First-principles data

With DFT (r2SCAN), we obtain for Hf2SnO6 (P-3m1, trigonal) a calculated smallest direct gap of 3.707 eV.

Calculations on a two-dimensional (2D) nanosheet of yttrium chloride (same cell size and shape as InCl3) with PBE0@PBE yield a calculated smallest direct gap of 6.976 eV.

With HSE03, we obtain for Ba2BiNbO6 (Amm2, orthorhombic) a calculated smallest direct gap of 1.275 eV. Experimentally, Ba2BiNbO6 (double perovskite, R-3) has a smallest direct gap of 3.24 eV (film, UV-vis transmission and reflection).

Calculations on wurtzite aluminum arsenide (P63mc, hexagonal) (uniaxial [11-20] strain of -2.4%) with DFT-PBE yield a calculated smallest direct gap of 1.764 eV. Experimentally, unstrained AlAs (zincblende, F-43m) has a smallest direct gap of 3.03 eV (300 K, excitonic gap, high impurity content, photoluminescence).

With GW (G₀W₀@PBE), we obtain for Sn3PtS6Se2 (Cm, monoclinic) a calculated smallest direct gap of 1.271 eV.

With HSE06@PBE, we obtain for NaLiSbNbS6 (R3, rhombohedral) a calculated smallest direct gap of 1.384 eV.

Calculations on a two-dimensional (2D) nanosheet of ZrSSe with DFT-PBEsol yield a calculated smallest direct gap of 1.195 eV.

Calculations on a two-dimensional (2D) nanosheet of Sn3SO6 (same cell size and shape as Pb3SO6) with DFT (LDA) yield a calculated smallest direct gap of 2.273 eV.

With WC, we obtain for ordered CdSe0.75Te0.25 (Cm, monoclinic) (under +3.38% shear between [010] and [100]) a calculated smallest direct gap of 0.348 eV.

Calculations on BaSrCaMgSi2O8 (P3m1) with PBE0@PBE yield a calculated smallest direct gap of 7.231 eV.

With hybrid DFT (HSE06), we obtain for MoTeSe (R3m) (+3% biaxial strain in the (0001) plane) a calculated smallest direct gap of 1.610 eV.

Calculations on CdSc2Te4 (I-4, tetragonal) (uniaxial [001] strain of -4.5%) with DFT-PBE yield a calculated smallest direct gap of 1.708 eV.

With rVV10, we obtain for GeSb2S4 (R3m, rhombohedral) a calculated smallest direct gap of 0.240 eV.

With DFT-PBE, we obtain for ordered Hf0.375Zr0.375Ti0.25O2 (C2, monoclinic) ((010) in-plane biaxial strain of -0.5%) a calculated smallest direct gap of 3.447 eV.

With DFT-PBEsol, we obtain for LuAP (R3m, rhombohedral) a calculated smallest direct gap of 3.544 eV.

With PBE0, we obtain for PbBi2TiO6 (R3, rhombohedral) ((0001) biaxial strain, ε_∥ = +2%, ε_⊥ = 0) (remark: doubtful: the k-points may have missed a band edge, or a crossing of bands) a calculated smallest direct gap of 4.166 eV.